[LAK] hexagonal ZrWC (P-62m, hexagonal): density of states within about 0.2 eV of the Fermi level = 0.711 states/eV per atom
[HISS] rhombohedral GaAl2Ge (R3m, rhombohedral): density of states within about 0.2 eV of the Fermi level = 0.211 states/eV per atom, mean Fermi velocity = 12.51 10⁵ m/s
[r²SCAN] orthorhombic W2Mo4RuIr (Pmmm, orthorhombic): density of states within about 0.2 eV of the Fermi level = 1.026 states/eV per atom
[BEEF-vdW] TiNbGe (Pmmn), on the lattice of TiMoGe: density of states within about 0.2 eV of the Fermi level = 0.740 states/eV per atom
[LDA (VWN)] trigonal WMo3N4 (P-3m1, trigonal): density of states within about 0.2 eV of the Fermi level = 0.375 states/eV per atom
[PBEsol+D3(BJ)+U] tetragonal SrZn2GaSi (I4mm, tetragonal): density of states within about 0.2 eV of the Fermi level = 0.228 states/eV per atom
[r2SCAN+D3(BJ)] rhombohedral Pt3Cu2 (R-3m, rhombohedral) (remark: doubtful: the average over energy may be far from the value at the Fermi level itself, and can even change the other way): density of states within about 0.2 eV of the Fermi level = 0.756 states/eV per atom
[GGA-PBEsol] orthorhombic HfNbW2C4 (Cmmm, orthorhombic), on the lattice of HfNbTi2C4: density of states within about 0.2 eV of the Fermi level = 0.341 states/eV per atom
[LDA] hexagonal Mg7Ga (P-6m2, hexagonal): density of states within about 0.2 eV of the Fermi level = 0.416 states/eV per atom
[OFR2] rhombohedral SrAg2Ga (R-3m, rhombohedral): density of states within about 0.2 eV of the Fermi level = 0.488 states/eV per atom, mean Fermi velocity = 6.874 10⁵ m/s
[r²SCAN] orthorhombic tantalum(IV) carbide (Cmcm, orthorhombic): density of states within about 0.2 eV of the Fermi level = 0.253 states/eV per atom, mean Fermi velocity = 7.642 10⁵ m/s, Drude plasma energy (mean over directions) = 5.683 eV, resistivity times mean free path, ρλ (mean over directions) = 12.11 10⁻¹⁶ Ω m² [experiment: TaC (Fm-3m): plasma energy = 7.9 eV (fit to optical phase data)]
[HSE06] rhombohedral La4Hg3Ga (R-3m, rhombohedral): density of states within about 0.2 eV of the Fermi level = 1.092 states/eV per atom
[HSE03] tetragonal SrMgPdGe2 (I-4m2, tetragonal): density of states within about 0.2 eV of the Fermi level = 0.294 states/eV per atom, shear modulus (Hill average) = 43.68 GPa, Young's modulus (Hill average) = 108.3 GPa, elastic constant C11 = 119.3 GPa, elastic constant C12 = 32.76 GPa, elastic constant C13 = 46.31 GPa
[HSE06] cubic TiFeNiAl (F-43m, cubic) (remark: doubtful): density of states within about 0.2 eV of the Fermi level = 0.205 states/eV per atom, spin polarisation near the Fermi level = 94.12 %, largest spin moment on one atom = 1.627 μB
[LAK] hexagonal Zr5C2N3 (P-6m2, hexagonal), on the lattice of Nb5C2N3: density of states within about 0.2 eV of the Fermi level = 0.414 states/eV per atom
[HSE06] rhombohedral Hf3Al2B4 (R32, rhombohedral), +0.8% uniaxial strain along [1-100]: density of states within about 0.2 eV of the Fermi level = 0.112 states/eV per atom, energy relative to the unstrained cell = 0.747 meV/atom, uniaxial stress, positive in tension = 2.471 GPa
[WC] trigonal Ti3TaIn2 (P-3m1, trigonal): density of states within about 0.2 eV of the Fermi level = 0.741 states/eV per atom
[EV93] α-tungsten diphosphide, +1.8% shear strain between [100] and [010]: density of states within about 0.2 eV of the Fermi level = 0.294 states/eV per atom
[r²SCAN] T′-lanthanum copper oxide, +2% biaxial strain in the (110) plane: density of states within about 0.2 eV of the Fermi level = 0.108 states/eV per atom, energy relative to the unstrained cell = 10.09 meV/atom, mean in-plane stress, positive in tension = 5.470 GPa
[rev-vdW-DF2] anti-CdCl2-type yttrium hypocarbide: density of states within about 0.2 eV of the Fermi level = 0.908 states/eV per atom, mean Fermi velocity = 2.204 10⁵ m/s
[HSE06] tetragonal TaNbWMo (I4/mmm, tetragonal), -1.5% biaxial strain in the (001) plane, other dimensions held: density of states within about 0.2 eV of the Fermi level = 0.541 states/eV per atom, energy relative to the unstrained cell = 13.42 meV/atom, mean in-plane stress, positive in tension = -9.294 GPa
[GGA-PBEsol] rhombohedral BaPd2Si (R-3m, rhombohedral): density of states within about 0.2 eV of the Fermi level = 0.590 states/eV per atom, mean Fermi velocity = 5.740 10⁵ m/s, shear modulus (Hill average) = 22.18 GPa, Young's modulus (Hill average) = 60.34 GPa, elastic constant C11 = 123.0 GPa, elastic constant C12 = 66.55 GPa
[HSE06] CuHfN2 (P3m1): density of states within about 0.2 eV of the Fermi level = 0.599 states/eV per atom, mean Fermi velocity = 3.338 10⁵ m/s
[HSE06] rhombohedral V2WMo2 (R-3m, rhombohedral): density of states within about 0.2 eV of the Fermi level = 0.456 states/eV per atom
[vdW-DF-cx] MgNi2In (P4/mmm): density of states within about 0.2 eV of the Fermi level = 0.598 states/eV per atom, mean Fermi velocity = 4.878 10⁵ m/s
[LDA] rhombohedral Ga3AsSe3Te3 (R3m, rhombohedral): density of states within about 0.2 eV of the Fermi level = 0.288 states/eV per atom
[LDA] tetragonal CaCo2SiPb (I4mm, tetragonal): density of states within about 0.2 eV of the Fermi level = 0.443 states/eV per atom
[r2SCAN-L] tetragonal BaPd2P4 (I4/mmm, tetragonal): density of states within about 0.2 eV of the Fermi level = 0.268 states/eV per atom
[HSE06] TiNb2C2 (R-3m): density of states within about 0.2 eV of the Fermi level = 0.204 states/eV per atom
[OFR2] HfNb3C4 (Pm-3m): density of states within about 0.2 eV of the Fermi level = 0.320 states/eV per atom
[AM05] monoclinic Ga2AlN2Sb (Cm, monoclinic): density of states within about 0.2 eV of the Fermi level = 0.213 states/eV per atom
[r²SCAN] tetragonal Nb3Mo3N4 (P4mm, tetragonal): density of states within about 0.2 eV of the Fermi level = 0.359 states/eV per atom